formula; space group; case; experiment; functional; remark; result
Na2LiZr3Rh3Sn3; Imm2; -; -; SG4; -; energy of mixing from LiZrRhSn and NaZrRhSn in the F-43m structure 4.342 meV/atom
ZrTiPd; I4mm; -; -; MS2; -; "density of states within about 0.2 eV of the Fermi level 0.841 states/eV per atom; mean Fermi velocity 3.186 10⁵ m/s"
AgNa2YCl6; R3; -; -; PET-OMAD-S (machine-learned potential); -; volume 25 Å³ per atom
HP-Bi2O3; P31c; +1.6% biaxial strain in the (10-10) plane; -; CHGNet 0.3.0 (machine-learned potential); -; "energy relative to the unstrained cell 0.563 meV/atom; mean in-plane stress, positive in tension 0.431 GPa"
PtSe; P42/mmc; -; -; r2SCAN; -; "density 10.51 g/cm³; mean distance to the nearest neighbour 2.440 Å; lattice constant a 3.669 Å; lattice constant c 6.434 Å; mean distance from the Se site to its 4 nearest neighbours 2.440 Å"
NbWSi2C4; P3m1; -; -; r²SCAN+SOC; -; volume 12 Å³ per atom
ordered Ga0.25Al0.75N; R-3m; -2% (0001) biaxial strain; -; PBEsol; -; volume 8 Å³ per atom
Na4Cd2S2TeSe; Cm; -; -; PET-OMat-S (machine-learned potential); -; bulk modulus 27 GPa
orthorhombic cesium lead bromide; -; uniaxial [010] strain of +0.8%; -; r2SCAN; -; "longest distance from Cs to its first shell of neighbours 3.906 Å; mean transverse strain -0.281 %"
HfV3C4; Pm-3m; -; -; GFN1-xTB (tight binding); -; volume 10 Å³ per atom
Na2Ag3F4Br; Cm; -; -; PET-MAD-S 1.6 (machine-learned potential); -; highest zone-centre vibration of the computed cell 361.3 cm⁻¹
ordered Sc0.5Al0.5N; P4/mmm; under 3 GPa; -; r2SCAN; -; calculated band gap 1.1 eV
BaInP; P3m1; -; -; BLYP+D3; -; calculated smallest direct gap 1.001 eV
Ti2NbMoN2; Imm2; -; -; HISS; -; density of states within about 0.2 eV of the Fermi level 0.342 states/eV per atom
TaVW2; P2/m; -; -; SevenNet-0 (machine-learned potential); -; volume 16 Å³ per atom
molybdite (molybdenum trioxide); -; lattice parameters set to TeO3 values; MoO3 (orthorhombic alpha-MoO3, Pnma): smallest direct gap = 3.2 eV (nanostructure, diffuse reflectance spectroscopy); HSE06; -; calculated smallest direct gap 1.735 eV
ordered Ta0.5Nb1.5Au; Amm2; -; -; HSE06; -; lowest optical phonon at the zone centre (negative if imaginary) 72.00 cm⁻¹
Ta2CSeS; Cm; -; -; LDA; -; calculated band gap 0.0 eV
InGaBi2S2; Cm; -; -; LDA; doubtful: it includes the strain energy of another functional's geometry; formation energy -0.3 eV per atom
AgAl2O3Br; Cm; -; -; PBEsol; -; bulk modulus 70 GPa
CrB-type yttrium monosilicide; Cmcm; +3% (100) biaxial strain; -; HSE06; -; lowest optical phonon at the zone centre (negative if imaginary) 150.0 cm⁻¹
V2WSi2; P4/mbm; -; -; MACE-MPA-0 (machine-learned potential); -; formation energy -0.4 eV per atom
normal spinel magnesium aluminate; -; uniaxial [110] strain of -0.8%; -; PBEsol; -; "energy relative to the unstrained cell 0.574 meV/atom; uniaxial stress, positive in tension -2.163 GPa"
vanadium(III) fluoride (VF3); Pm-3m; -; -; optB88-vdW; -; lowest optical phonon at the zone centre (negative if imaginary) 178.1 cm⁻¹